At the DFT (PBEsol) level, Si<sub>3</sub>Ge<sub>7</sub> in No. 119 (+2.4% uniaxial strain along [100]) (remark: doubtful: the gap is so narrow that the bands may be crossed or inverted) shows a calculated E<sub>g</sub> of 0.05 eV.
According to OFR2, AuAgCu<sub>2</sub>In<sub>2</sub> in No. 156 has a calculated E<sub>g</sub> of 0.00 eV.
At the HSE06 hybrid DFT level, a two-dimensional structure of Ta<sub>2</sub>MoS<sub>6</sub> shows a calculated E<sub>g</sub> of 0.00 eV.
According to r2SCAN meta-GGA, molybdenum phosphide (MoP) in No. 194 (-2% biaxial strain in the (0001) plane) has a calculated E<sub>g</sub> of 0.00 eV. When unstrained MoP (P-6m2) is measured, the band gap is 0 eV (a metal, no gap).
According to r²SCAN+rVV10, Hf2SnV2S10 in P-3m1 (on the lattice of Hf2SnV2Se10) has a calculated E<sub>g</sub> of 0.00 eV.
At the r2SCAN meta-GGA level, C12H16Cl2AuN4O2 in P-1 (+1.6% biaxial strain in the (001) plane) shows a calculated E<sub>g</sub> of 0.00 eV.
At the HSE03+SOC level, In<sub>8</sub>AlGaP<sub>6</sub>Sb<sub>4</sub> in No. 5 (+4.5% shear strain between [100] and [010]) shows a calculated E<sub>g</sub> of 0.33 eV.
According to HISS+SOC, AgAu<sub>2</sub>Pb in No. 36 (on the lattice of AgAu2Sn) has a calculated E<sub>g</sub> of 0.00 eV.
According to r²SCAN+D3(BJ), CaNa<sub>2</sub>Se<sub>2</sub> in No. 164 (on the lattice of CaAg2Se2) has a calculated E<sub>g</sub> of 3.47 eV.
According to HSE06 hybrid DFT, CaCdOS in P63mc (+1.5% uniaxial strain along [0001]) has a calculated E<sub>g</sub> of 2.74 eV.
At the optB88-vdW level, BaSrSn<sub>4</sub>O<sub>6</sub> in No. 38 shows a calculated E<sub>g</sub> of 0.63 eV.
According to HSE06 hybrid DFT, NiZn<sub>2</sub>In in No. 194 (on the lattice of NiZn2Al) has a calculated E<sub>g</sub> of 0.00 eV.
At the r2SCAN meta-GGA level, La<sub>4</sub>Co<sub>2</sub>ZnCd<sub>2</sub> in No. 6 (+3% biaxial strain in the (001) plane, other dimensions held) shows a calculated E<sub>g</sub> of 0.00 eV.
According to r2SCAN meta-GGA, Ga<sub>2</sub>B<sub>5</sub>N<sub>6</sub>P in No. 160 (+1% biaxial strain in the (0001) plane) has a calculated E<sub>g</sub> of 0.20 eV.
At the DFT (PBEsol) level, MgCdHg<sub>2</sub>Se<sub>4</sub> in No. 156 (P3m1 order with 30% unlike pairs) shows a calculated E<sub>g</sub> of 0.00 eV.
According to LAK, Ag<sub>2</sub>CdSnSTe<sub>3</sub> in No. 8 (Cm order with 67% unlike pairs) has a calculated E<sub>g</sub> of 0.40 eV.
According to r2SCAN meta-GGA, Ba<sub>2</sub>IrAu in No. 160 (+2.4% biaxial strain in the (0001) plane, other dimensions held) has a calculated E<sub>g</sub> of 0.00 eV.
According to HSE12s, AlAuB<sub>4</sub> in No. 191 (at 3 GPa) has a calculated E<sub>g</sub> of 0.00 eV.
According to r2SCAN meta-GGA, Al3B4P5As2 in Imm2 (-1.5% biaxial strain in the (010) plane) has a calculated E<sub>g</sub> of 0.00 eV.
At the mBEEF level, manganese mononitride (MnN) in No. 139 (-1% biaxial strain in the (100) plane) shows a calculated E<sub>g</sub> of 0.00 eV.
At the HSE06 hybrid DFT level, Cu6SiO8 in F-43m shows a calculated E<sub>g</sub> of 1.88 eV.
At the DFT (PBEsol) level, Ru<sub>4</sub>FeGa<sub>5</sub> in No. 123 shows a calculated E<sub>g</sub> of 0.00 eV.
At the BEEF-vdW level, Mg4PdZn2 in R-3m shows a calculated E<sub>g</sub> of 0.00 eV.
According to DD-RSH-CAM, BaMgSeSO<sub>8</sub> in No. 146 (at 7.5 GPa) has a calculated E<sub>g</sub> of 9.36 eV.
At the r2SCAN meta-GGA level, tetragonal MgHfRh₄Zn₂ in P4/mmm, no. 123 (P4/mmm order with 67% unlike pairs) shows a calculated E<sub>g</sub> of 0.00 eV.
According to AM05, HfTaW2Si4 in Pmmm has a calculated E<sub>g</sub> of 0.00 eV.
At the HSE06+D3 level, CO14 in R-3m (remark: doubtful: two programs disagree under rVV10) shows a calculated E<sub>g</sub> of 6.53 eV.
At the DFT (PBEsol) level, SiGeO<sub>4</sub> in No. 82 shows a calculated E<sub>g</sub> of 4.58 eV.
At the HSE06+D3(BJ) level, C10H10AuN2Se8 in P-1 shows a calculated E<sub>g</sub> of 0.19 eV.
At the BEEF-vdW level, Al<sub>3</sub>GaPAs<sub>3</sub> in No. 8 shows a calculated E<sub>g</sub> of 1.57 eV.
According to DFT (PBEsol), Mg3Zn4Si2 in P-62m has a calculated E<sub>g</sub> of 0.00 eV.
According to DFT (PBEsol), scandium orthophosphate (ScPO<sub>4</sub>) in No. 63 has a calculated E<sub>g</sub> of 3.42 eV. Experimentally, ScPO4 (I41/amd) has an optical gap of 7.0 eV (single crystal, excitonic).